compound  symmetry  case  theory  result  experimental value
GaFeRu₂  Fm3̄m  -  r²SCAN  largest atomic magnetic moment 3.10 μB; saturation magnetization 0.00 T; Fermi-level spin polarization magnitude 0.0 %; energy gain of the FM state over the most stable alternative spin configuration -44 meV per magnetic atom  -
Ru₃U₂Si  R3̄m  -  GGA-PBE  crystal density 13.44 g/cm³; decomposition energy (negative if stable) -87 meV atom⁻¹; cohesive energy of the solid 6.75 eV atom⁻¹; density of states at the Fermi energy 1.41 per eV per atom  -
BaPb2F6  I4/mmm  -  r²SCAN  crystal density 6.79 g/cm³; decomposition energy (negative if stable) 6 meV atom⁻¹; cohesive energy of the solid 4.53 eV atom⁻¹  -
MoAlO₄  P1̄  -  r²SCAN  crystal density 5.29 g/cm³; decomposition energy (negative if stable) 42 meV atom⁻¹; cohesive energy of the solid 6.00 eV atom⁻¹  -
H6Si2O  P21  -  r2SCAN+D4  volume 12.1 Å³/atom  H6Si2O (P212121): volume = 13.08 Å³/atom (diffraction)
GaMnTi  P6₃/mmc  -  GGA-PBE  crystal density 6.53 g/cm³; decomposition energy (negative if stable) 44 meV atom⁻¹; cohesive energy of the solid 4.24 eV atom⁻¹; density of states at the Fermi energy 0.56 per eV per atom  -
BeSrSi  P6₃/mmc  -  r²SCAN  crystal density 3.19 g/cm³; cohesive energy of the solid 3.75 eV atom⁻¹; density of states at the Fermi energy 0.22 per eV per atom  -
AcBi₂O₄Cl  P4/mmm  -  r2SCAN+rVV10, harmonic  r2SCAN wavenumber of the lowest Γ-point optical phonon (negative when imaginary) 50 1/cm; r2SCAN maximum zone-center phonon frequency without the nonanalytic correction 510 1/cm; r2SCAN frequency of the softest cell-doubling mode (imaginary shown as negative) 14 1/cm; most negative vibrational frequency with the r2SCAN meta-GGA (0 if all frequencies are real) 0 1/cm; maximum phonon frequency (r2SCAN) 538 1/cm; mode-averaged phonon frequency ω_avg from the r2SCAN meta-GGA 236 1/cm  -
Ruddlesden-Popper ZrBa₂S₄  -  -  HSE  computed Eg 1.36 eV  -
ZnCu₆Pd  P4/mmm  -  r²SCAN  net magnetization 0.00 μ_B/atom  -
PbI₂  Fd3̄m  -  GGA-PBE  computed minimum vertical gap between the valence and conduction bands 2.75 eV  PbI2 (P-3m1): band gap = 2.3 eV
NiZnLa₃SrO₈  Cm  -  r2SCAN+U  crystal density 6.72 g/cm³; decomposition energy (negative if stable) 7 meV atom⁻¹  -
TiZnCu₂S₄  I4̄  -  HSE  computed Eg 1.78 eV  -
KCr2SbO6  Cmcm  -  r²SCAN  E_f -2.09 eV atom⁻¹  -
IrOs₈Re  R3m  -  r²SCAN  E_f -0.01 eV atom⁻¹  -
SnMn₂S₄  Cmmm  transition: Néel  r2SCAN+rVV10 fit to orders, mean field  T_N^MF (total-energy mapping) 338 K  -
GeNBr  Pca2₁  -  rev-vdW-DF2  computed ΔE (lowest direct gap − fundamental gap, free-standing 1L) 0.00 eV; monolayer ionization potential 6.93 eV; vacuum level difference across the freestanding monolayer 0.00 eV; computed band gap increase from bulk to freestanding monolayer 0.30 eV; net sheet magnetisation of a free-standing layer 0 μB per nm²  -
Ta₂Hf₂ScN₄  R3̄m  -  r²SCAN  E_f -1.64 eV atom⁻¹  -
HgK₂Te  Fm3̄m  -  r2SCAN+rVV10  crystal density 4.90 g/cm³; decomposition energy (negative if stable) 4 meV atom⁻¹; cohesive energy of the solid 2.17 eV atom⁻¹  -
GaAgS₂  Pmc2₁  -  HSE  computed minimum vertical gap between the valence and conduction bands 1.94 eV; crystal density 4.61 g/cm³  GaAgS2 (chalcopyrite, I-42d): band gap = 2.64 eV, density = 4.72 g/cm³ (X-ray)
AlCu₂Li₂Si₂  R3̄m  -  a learned potential, on a structure that the potential relaxed and DFT didn't  MLIP-relaxed volume (no DFT relaxation) 13.29 Å³/atom; MLIP formation energy (MLIP-relaxed structure, no DFT relaxation) -0.090 eV atom⁻¹; machine-learned force field energy above the hull of competing phases (MLFF-optimised geometry, not optimised by DFT) 129 meV atom⁻¹  -
Ca₅Sb₃  P6₃/mcm  -  GGA-PBE  largest atomic magnetic moment 0.06 μB; saturation magnetization 0.04 T; Fermi-level spin polarization magnitude 24 %; energy gain of the FM state over the most stable alternative spin configuration 9 meV per magnetic atom  -
MoYIBr₅  F222  -  r2SCAN+rVV10  E_f -1.32 eV atom⁻¹  -
BeFeMnSi  I4̄m2  -  r²SCAN  volume 10.2 Å³/atom  -